Computed values

Compound & Symmetry & System & expt. & Functional & Remark & Result \\
\hline
NbBiC$_2$ & R3m, no. 160 & two-dimensional structure, 4-layer stack & - & optB88-vdW & doubtful & work function φ 5.92 eV \\
Ni$_2$CoFeB$_4$ & Pm, no. 6 & - & - & DFT (LDA) & doubtful: the average over energy may be far from the value at the Fermi level itself, and can even change the other way & average DOS within approximately ±0.4 eV of the Fermi level 0.391 states/eV per atom \\
MoTaW$_{12}$ & P$\bar{1}$, no. 2 & - & - & EAM (force field) & - & bulk modulus B$_0$ 295 GPa \\
Cd$_4$Te$_3$Se & R3m, no. 160 & with -3% equibiaxial strain applied parallel to (111) & - & DFT (LDA) & - & lattice parameter a 8.675 angstrom; lattice parameter c 11.25 angstrom \\
Sn$_2$SSe$_3$ & Pc, no. 7 & two-dimensional structure, 1-layer slab & - & PET-MAD-S 1.6+D3(BJ) (machine-learned potential) & - & cleavage energy 0.30 J/m² \\
TaW2N3 & P-6m2 & S substituting for N (next to 6 W), 1 in 12 & - & DFT (PBE) & - & lattice parameter a 2.935 angstrom; lattice parameter c 8.806 angstrom; average of the 6 shortest interatomic distances from the doping site 2.365 angstrom; ΔV/V (per-atom volumes) 3.657 % \\
NiCoSi$_2$ & P2$_1$, no. 4 & (0 0 1) facet, 13.3 Å slab & - & DFT (PBE) & doubtful: it includes the strain energy of another functional's geometry & specific surface energy 1.18 J/m² \\
PtHfSi$_2$ & Pmc2$_1$, no. 26 & (0 1 0) facet, 13.6 Å slab & - & DFT (PBE) & - & average DOS within approximately ±0.2 eV of the Fermi level 0.567 states/eV per atom \\
Sn$_2$PbBaO$_6$ & I$\bar{4}$2m, no. 121 & - & - & SevenNet-0 (machine-learned potential) & - & formation energy per atom -1.83 eV per atom \\
vacancy-ordered double perovskite PdRb$_2$Cl$_6$ & Fm$\bar{3}$m, no. 225 & (1 1 1) facet, 22.8 Å slab & - & DFT (r2SCAN) & - & calculated band gap 1.50 eV \\
PtPdGeSi & Pmn21 & (100) surface, 3.6 Å film & - & DFT (LDA) & - & calculated band gap 0.00 eV \\
Ga$_2$InScO$_6$ & R3, no. 146 & - & - & DFT (LDA) & doubtful: it includes the strain energy of another functional's geometry & ScIn$_3$O$_6$–ScGa$_3$O$_6$ mixing energy (R3 endmembers as reference) 8.383 meV/atom \\
MgZn3O4 & P3m1 & neutral Zn vacancy (site 1 of 3), 32-atom cell & - & DFT (r2SCAN) & - & average outward relaxation of the first-neighbor shell around the defect 0.175 angstrom; largest host-atom relaxation distance 0.180 angstrom \\
GeTe & - & neutral Te-on-Ge antisite in a sheet, 36-atom cell & - & hybrid DFT (HSE06) & - & calculated largest eigenvalue gap in the neighborhood of the Fermi level 0.660 eV; calculated electronic gap between occupied and empty levels 0.660 eV \\
Ba2LaNbO6 & C2/m & - & - & hybrid DFT (HSE06) & - & calculated largest eigenvalue gap in the neighborhood of the Fermi level 4.594 eV; calculated electronic gap between occupied and empty levels 4.594 eV \\
ZnCd$_2$MgS$_4$ & Pm, no. 6 & substitutional Cl on the S site (Cl$_\text{S}$) (next to 3 Cd and 1 Zn), 6.25% Cl substitution & - & DFT (r2SCAN) & - & lattice parameter a 6.695 angstrom; length of lattice vector b 4.037 angstrom; lattice parameter c 6.992 angstrom; average of the 4 shortest interatomic distances from the doping site 2.680 angstrom; ΔV/V (per-atom volumes) 1.782 % \\
MgCd3O4 & Amm2 & (010) surface, 13.0 Å film & - & DFT (PBEsol) & - & mean NN distance 2.056 angstrom; vertical distance between the film's topmost and bottommost nuclei 11.59 angstrom; shortest nearest-neighbor distance 1.959 angstrom \\
WZ AlAs & - & (10$\bar{1}$0) facet, 10.4 Å slab & AlAs (zincblende, F-43m): electron affinity = 3.5 eV (298 K) & hybrid DFT (HSE06) & - & EA 3.55 eV \\
Ga$_3$P$_2$As & Cmc2$_1$, no. 36 & (1 1 0) facet, 3.8 Å slab & - & HSE06@PBE & - & calculated minimum direct band gap 2.932 eV \\
α-Ti & P6$_3$/mmc, no. 194 & (10$\bar{1}$0) facet, 5.0 Å slab & Ti (P63/mmc): mean surface energy = 1.7 J/m² & MEAM (force field) & - & specific surface energy 2.28 J/m² \\
Li5Al4 & P-3m1 & (10-10) surface, 3.8 Å film & - & PBE+D3(BJ) & doubtful: it includes the strain energy of another functional's geometry & specific surface energy 1.07 J/m² \\
Al$_2$GaP$_3$ & I$\bar{4}$m2, no. 119 & - & - & DFT (PBEsol) & - & ⟨ε$_∞$⟩ 9.036; long-wavelength refractive index n$_∞$ averaged over polarisation directions 3.006 \\
Al$_5$Ag & C2/m, no. 12 & (1 0 0) facet, 7.0 Å slab & - & DFT (r2SCAN) & - & specific surface energy 0.91 J/m² \\
GaAlAs$_2$ & P4/mmm, no. 123 & substitutional Si on the Al site (Si$_\text{Al}$), 1 out of 8 & - & RPBE & doubtful: it includes the strain energy of another functional's geometry & substitutional energy 0.85 eV \\
anosovite-type Ta$_3$N$_5$ & - & - & volume = 12.73 Å³/atom (diffraction) & DFT (PBEsol) & - & volume per atom 12.7 Å3/atom \\
Al3N2P & P3m1 & neutral H interstitial, 24-atom cell, from the pure elements & - & DFT (PBE) & - & ΔE$_f$ 0.35 eV \\
MgCdZn2S4 & P3m1 & (11-20) surface, 9.8 Å film & - & DFT (PBEsol) & - & ionization potential (IP) 6.00 eV \\
SnHfO$_4$ & Cmmm, no. 65 & (1 0 0) facet, 13.4 Å slab & - & DFT (r2SCAN) & - & EA 5.76 eV \\
CoFeB$_2$ & Pmn2$_1$, no. 31 & (1 0 0) facet, 7.5 Å slab & - & DFT (PBEsol) & - & average DOS within approximately ±0.2 eV of the Fermi level 0.600 states/eV per atom; spin polarisation of the electronic states near the Fermi level -60.60 %; maximum site-projected spin moment 1.893 μ_B \\
marcasite-type NiSb$_2$ & - & neutral Sb monovacancy (V$_\text{Sb}$), 24-atom simulation cell & - & DFT (r2SCAN) & - & average DOS within approximately ±0.4 eV of the Fermi level 0.445 states/eV per atom \\
CdI2-type HfS$_2$ & - & two-dimensional structure, 2-layer stack & - & r2SCAN+D3(BJ) & - & ionization potential (IP) 6.68 eV \\
MoWS$_4$ & P$\bar{6}$m2, no. 187 & substitutional Nb on the W site (Nb$_\text{W}$), 1 out of 4 & - & PET-OMAD-S+D3(BJ) (machine-learned potential) & - & substitutional energy -0.86 eV \\